Simulation summary

Calculations on InGaAl2O6 (Cm) (+1.5% biaxial strain in the (010) plane) with PBE0@PBE yield a calculated smallest direct gap of 5.155 eV.
With r²SCAN, we obtain for Al₆As₅P (Pm) (ε_biax = -1.5% in the (001) plane) a longest distance from Al to its first shell of neighbours of 2.457 Å and a strain normal to the (001) plane of 0.753 %.
Calculations on the titanium oxide TiO₂ (P3₁21) with PBEsol yield a highest zone-centre vibration of the computed cell of 975.1 cm⁻¹ and an energy relative to the P6222 structure of 0.02 meV/atom.
Calculations on CaO₂RuSe (P4/mmm) with LDA (remark: doubtful) yield a net magnetic moment of 0.00 μB per atom.
In experiments on Mg0.5Zn0.5O (alloy), the band gap is 4.5 eV (film). Calculations on MgZnO2 (P3m1) with HSEsol yield a calculated band gap of 3.41 eV.
With PBE, we obtain for intermetallic TiTaNbCo₉ (P4mm) (ε_biax = -2% in the (001) plane) a lattice constant a of 3.542 Å, a lattice constant c of 11.04 Å, a density of 10.22 g/cm³, a mean distance to the nearest neighbour of 2.505 Å, a shortest distance from Co to its first shell of neighbours of 2.505 Å and a longest distance from Co to its first shell of neighbours of 2.578 Å.
With PBE, we obtain for C₄Mo₃Si (P-43m) a density of states within about 0.2 eV of the Fermi level of 0.672 states/eV per atom.
With PBEsol, we obtain for GeN₄Si₂ (Imma) (shear strain of +3.38% between the [010] and [001] directions) (remark: without LO-TO splitting) a highest zone-center phonon frequency of 905 cm⁻¹.
With PBE, we obtain for the tantalum iron arsenide TaFeAs (Pnma) a volume of 14.0 Å³ per atom.
With SCAN, we obtain for ordered Sn₀.₂₅Ge₀.₇₅ (P6₃mc) (uniaxial [0001] strain of -3%) a density of states within about 0.2 eV of the Fermi level of 0.046 states/eV per atom.
Calculations on Cs3LuBr6 (Fm-3m) with SevenNet-l3i5 (machine-learned potential) yield an elastic constant C11 of 30.06 GPa, an elastic constant C12 of 4.18 GPa and an elastic constant C44 of -0.16 GPa.
In experiments on CsO2 (I4/mmm), the highest zone-centre phonon is 1136 cm⁻¹ (single crystal, Raman). Calculations on tetragonal CsO₂ with r²SCAN (remark: without LO-TO splitting) yield a highest zone-center phonon frequency of 1192 cm⁻¹.
Calculations on the potassium iron arsenide KFe₂As₂ (I4/mmm) (ε = +1% along [100], all other strain components zero) with PBEsol yield a mean distance to the nearest neighbour of 2.515 Å, a shortest distance from K to its first shell of neighbours of 3.351 Å and a longest distance from K to its first shell of neighbours of 3.941 Å.
Calculations on the niobium arsenide NbAs (I4₁md) (biaxially strained by +2% in the (110) plane, cell otherwise fixed) with PET-OMat-S (machine-learned potential) yield an energy relative to the unstrained cell of 16.29 meV/atom and a mean in-plane stress, positive in tension of 6.976 GPa.
Calculations on ordered In₀.₅Al₀.₅As₀.₅Sb₀.₂₅P₀.₂₅ (P1) (ordered, space group P1, 67% unlike pairs) with HSE06@PBE yield a calculated band gap of 1.18 eV.
In experiments on YAl2Si2 (P-3m1), the volume is 20.06 Å³/atom (diffraction). With SevenNet-0 (machine-learned potential), we obtain for the yttrium aluminum silicide YAl₂Si₂ (P-3m1) a volume of 20.2 Å³ per atom.
With MACE-MPA-0 (machine-learned potential), we obtain for ordered Hf₀.₇₅Ti₀.₂₅N (Cmmm) (ε_biax = -2% in the (100) plane) a volume of 11.0 Å³ per atom.
Calculations on HfTiO4 (Pmn21) with PBE yield a calculated smallest direct gap of 2.127 eV.
In the lab, NiGe (Pnma) shows a = 5.4, b = 3.45, c = 5.85 Å (powder, X-ray diffraction, on the paper's own axes). With PBE, we obtain for orthorhombic NiGe (Pnma) (at 3 GPa) a lattice constant a of 5.369 Å, a lattice constant b of 3.458 Å, a lattice constant c of 5.794 Å, a density of 8.109 g/cm³, a mean distance to the nearest neighbour of 2.343 Å and a shortest distance from Ni to its first shell of neighbours of 2.343 Å.
Calculations on the ruthenium sulfide RuS₂ (Pnnm) with PET-OMat-S+D3(BJ) (machine-learned potential) yield an energy relative to the pyrite structure of 48.15 meV/atom.
Experimentally, CoFe (Pm-3m) has a volume of 11.66 Å³/atom (diffraction). With EAM (force field), we obtain for CoFe (Imma) a volume of 11.3 Å³ per atom.
With r²SCAN, we obtain for the copper tin oxide Cu₃Sn₄O₁₂ (Im-3) a net magnetic moment of 0.05 μB per atom.
Calculations on Na2Pt (P63/mmc) with revPBE yield a calculated band gap of 0.00 eV.
Calculations on AgIn (Pm-3m) with r²SCAN yield a density of states within about 0.2 eV of the Fermi level of 0.370 states/eV per atom and a mean Fermi velocity of 12.46 10⁵ m/s.
With MACE-MPA-0 (machine-learned potential), we obtain for the hafnium nickel silicide HfNi₂Si₂ (I4/mmm) (uniaxial [001] strain of -2%) a volume of 13.6 Å³ per atom.
Calculations on In₃PSb₂ (Imm2) with PET-OMat-S (machine-learned potential) yield a volume of 32.9 Å³ per atom.
Calculations on Hf₂O₈SiTi (Cmm2) with PET-OMat-S (machine-learned potential) yield a volume of 11.0 Å³ per atom.
With r²SCAN, we obtain for ordered Zr₀.₅Ti₀.₅WSi₂ (Pm) a density of states within about 0.2 eV of the Fermi level of 0.607 states/eV per atom.
With PBEsol, we obtain for the sodium indium sulfide NaInS₂ (R-3m) a formation energy of -0.93 eV per atom.
Calculations on Ti3SnO8 (R-3) with TPSS yield a mean electron effective mass of 1.25 electron masses.
Calculations on intermetallic Fe₃Co₂Ni (P-3m1) with PBE yield a density of states within about 0.2 eV of the Fermi level of 1.244 states/eV per atom, a spin polarisation near the Fermi level of -76.63 % and a largest spin moment on one atom of 2.768 μB.
In the lab, HfS2 (P-3m1) shows a static permittivity of 23.1 (in the basal plane, infrared reflectivity). Calculations on CdI2-type HfS₂ with r²SCAN+D3(BJ)-ATM yield a static dielectric constant of 25.2.